Q: What does GGA-PBEsol give for PtVSi (P63/mmc) (+1.5% biaxial strain in the (0001) plane)?
A: The out-of-plane strain normal to (0001) is -1.370 %.

Q: What does DFT-LDA give for Cs2AuSbCl6 (P4/mmm) (remark: doubtful: the k-mesh, or the interpolation on it, may be too coarse)?
A: The total DOS at the Fermi energy is 0.178 states/eV per atom.

Q: What does optB88-vdW give for Fe7Ru (P-6m2) (at 16 GPa)?
A: The volume per atom is 10.2 Å³ per atom.

Q: What does GGA-PBEsol give for Sn5C3 (P-43m)?
A: The calculated density is 6.522 g/cc, the mean distance to the closest neighbouring atom is 2.320 Å, the unit cell dimension a is 5.432 Å and the mean distance between the tin site and the 4 closest atoms is 2.412 Å.

Q: What does GFN1-xTB (tight binding) give for wurtzite indium phosphide (P63mc)?
A: The lowest optical-branch frequency at the BZ center (negative for an imaginary mode) is 46.24 cm⁻¹.

Q: What does r²SCAN give for TaPd5 (F-43m) (on the lattice of HfPd5)?
A: The electronic density of states near the Fermi level (within about 0.2 eV) is 0.505 states/eV per atom.

Q: What does PBE+U give for WVO3F2 (Cmcm)?
A: The formation energy is -2.51 eV per atom.

Task: estimate the SevenNet-0+D3(BJ) (machine-learned potential) result for Zr2O3S (Pmm2) (remark: doubtful: it relaxed to a cell whose proportions differ from the given one's by over 8%).
Answer: lowest optical-branch frequency at the BZ center (negative for an imaginary mode) 43.36 cm⁻¹

Task: estimate the SevenNet-0 (machine-learned potential) result for Al6N5Sb (P3m1).
Answer: volume per atom 13.1 Å³ per atom

Q: What does GGA-PBEsol give for CaZrTa2O8 (C2)?
A: The unit cell dimension a is 6.818 Å, the b-axis lattice constant is 10.73 Å, the c lattice constant is 4.994 Å, the calculated density is 7.421 g/cc, the mean distance to the closest neighbouring atom is 1.960 Å and the β angle of the conventional unit cell is 130.5 °.

Q: What does GGA-PBE give for SiCO4 (Cc)?
A: The calculated minimum direct band gap is 6.958 eV.

Q: What does RPBE give for ordered Ge0.4Sn0.6SSe (P3m1) (remark: doubtful: it includes the strain energy of another functional's geometry)?
A: The formation energy is -0.15 eV per atom.

When SiO2 (P42/mnm) is measured, the formation enthalpy is -874.4 kJ/mol (stishovite, 298 K).
Q: What does GGA-PBEsol give for rutile-type silica (remark: doubtful: it includes the strain energy of another functional's geometry)?
A: The formation energy is -2.82 eV per atom.

Q: What does GGA-PBEsol give for titanium orthosilicate (TiSiO4) (Cmmm) (on the lattice of SnSiO4) (remark: without LO-TO splitting)?
A: The highest-frequency Γ mode without LO–TO splitting is 753 cm⁻¹.

Q: What does GGA-PBE give for In2NSb (Cm) (-2.4% uniaxial strain along [100]) (remark: doubtful: the average over energy may be far from the value at the Fermi level itself, and can even change the other way)?
A: The electronic density of states near the Fermi level (within about 0.2 eV) is 0.169 states/eV per atom.

Task: estimate the GGA-PBEsol result for CdZrO2Se (P4/mmm) (on the lattice of CdTiO2Se) (remark: doubtful: a control may not isolate what it is meant to, or may not be quite as described).
Answer: electronic density of states near the Fermi level (within about 0.2 eV) 0.244 states/eV per atom

Q: What does PBE+D3(BJ) give for ordered In0.5Ga0.5O (P63/mmc)?
A: The volume per atom is 13.0 Å³ per atom.

Experiment gives unstrained ScAlO3 (Pnma) a volume of 9.30 Å³/atom (293 K, diffraction).
Q: What does GGA-PBEsol give for ScAlO3 (R32) (+0.5% uniaxial strain along [0001])?
A: The volume per atom is 10.1 Å³ per atom.

Task: estimate the GGA-PBE result for InSc3O6 (R3) (+2% biaxial strain in the (0001) plane).
Answer: volume per atom 12.6 Å³ per atom

Q: What does GGA-PBE give for MgLaLuO4 (I4mm)?
A: The average electron effective mass is 0.57 m_e.

Task: estimate the MACE-MPA-0 (machine-learned potential) result for Ni3ISn2N (R3m) (-0.5% uniaxial strain along [1-100]).
Answer: strain energy Es 0.054 meV per atom and uniaxial stress (+ tensile, − compressive) -0.203 GPa

Q: What does PBEsol0 give for CaZn2P2 (P-3m1) (-1% biaxial strain in the (0001) plane)?
A: The calculated electronic band gap is 2.09 eV.

Q: What does MACE-MPA-0 (machine-learned potential) give for ZnSc2PbO6 (P-6m2)?
A: The volume per atom is 13.0 Å³ per atom.

Q: What does GGA-PBEsol give for Sr3AsCl3 (Pm-3m)?
A: The formation energy is -2.09 eV per atom.